Compound  Space group  System  Method  Result  measured
monoclinic LiAs3O8  No. 12  -1.5% equibiaxial strain in (001)  evGW@r2SCAN  theoretical direct band gap 5.172 eV  -
Pb3F4Br2  P-3m1  -  CAM-B3LYP  theoretical direct band gap 7.252 eV  -
monoclinic BiO2 (dibismuth tetroxide)  No. 15  +3% equibiaxial strain in (001)  HSE06  theoretical direct band gap 2.034 eV  unstrained BiO2 (C2/c): band gap = 2.0 eV (powder)
monoclinic magnesium tin cadmium selenide Mg2SnCdSe4  No. 12  (010) in-plane biaxial strain of +1.5%, no out-of-plane cell relaxation  AK13  theoretical direct band gap 2.221 eV  -
monoclinic scandium gallium nitride Sc5GaN6  No. 12  +3% equibiaxial strain in (001)  HSE06  theoretical direct band gap 2.358 eV; hole effective mass m_h* harmonically averaged over directions 0.409 mₑ; mean in-plane stress σ_∥ (positive = tensile) 13.85 GPa  -
tetragonal CsMg4SbAs2  No. 123  +1% equibiaxial strain in (100)  HSE06  theoretical direct band gap 1.569 eV; hole effective mass m_h* harmonically averaged over directions 0.417 mₑ; energy relative to the unstrained structure 1.083 meV/atom; mean in-plane stress σ_∥ (positive = tensile) 0.595 GPa  -
HgP2  P63/mmc  +3% biaxial strain in the (0001) plane, other dimensions held  HSE06+D3  theoretical direct band gap 1.001 eV; mean in-plane stress σ_∥ (positive = tensile) 3.638 GPa  -
orthorhombic cesium palladium sulfide Cs2PdS2  No. 36  -  PBE0  theoretical direct band gap 3.253 eV  -
rhombohedral Cs3Rb2CuBiSb  No. 160  external pressure of 6 GPa  GLLB-SC  theoretical direct band gap 2.613 eV  -
LaSnTe3  P-31m  -  HSE06+D3  theoretical direct band gap 1.119 eV  -
rhombohedral lanthanum molybdenum oxide La6MoO12  No. 148  -  r2SCAN  theoretical direct band gap 2.773 eV  -
cubic Sr3GeS  No. 221  -  CAM-B3LYP  theoretical direct band gap 2.059 eV  -